Simulation summary

Compound; Symmetry; experiment; Functional; Remark; Formation energy from the elements [eV per atom]
In3Cu5O4; C2, monoclinic; -; LAK; doubtful: it includes the strain energy of another functional's geometry; -0.6
magnesium niobate; Cmmm, orthorhombic; MgNb2O6 (Pbcn): formation enthalpy -2576 kJ/mol, or -2.966 eV/atom (powder, DSC heat of reaction of MgO with Nb2O5); GGA-PBE; doubtful: it includes the strain energy of another functional's geometry; -2.6
Na3Cr4O8; Pmmn, orthorhombic; -; PBE+U; -; -2.2
ordered Sc0.5Al0.5N; P4/mmm, tetragonal; -; GGA-PBE; -; -1.6
TaAsCl; P-6m2, hexagonal; -; PBE+D3(BJ); -; -0.5
Sc3AlN4; Cmmm; -; r²SCAN; doubtful: it includes the strain energy of another functional's geometry; -1.9
YAlSe3; Imma; -; WC; doubtful: it includes the strain energy of another functional's geometry; -1.3
NbSiC2; P3m1, trigonal; -; GGA-PBEsol; doubtful: it includes the strain energy of another functional's geometry; 0.1
MgGe2HfO5; P3m1, trigonal; -; r²SCAN+rVV10; -; -2.1
MoSiC2; P6_3mc, hexagonal; -; GGA-PBEsol; -; 0.3
Fe3IrPt3Ni5; Pmmm, orthorhombic; -; GGA-PBEsol; -; -0.1
Au10CdSn; C2, monoclinic; -; GGA-PBEsol; -; -0.1
WAl3N2; Imm2; -; PET-MAD-S 1.6 (machine-learned potential); doubtful: it relaxed to a cell whose proportions differ from the given one's by over 8%; -0.3
MoNiSi; F-43m; -; GGA-PBEsol; -; 0.0
Ag2CdSiSe4; Ama2, orthorhombic; -; GGA-PBEsol; -; -0.3
Al4NPAs2; Cm, monoclinic; -; r²SCAN; -; -0.7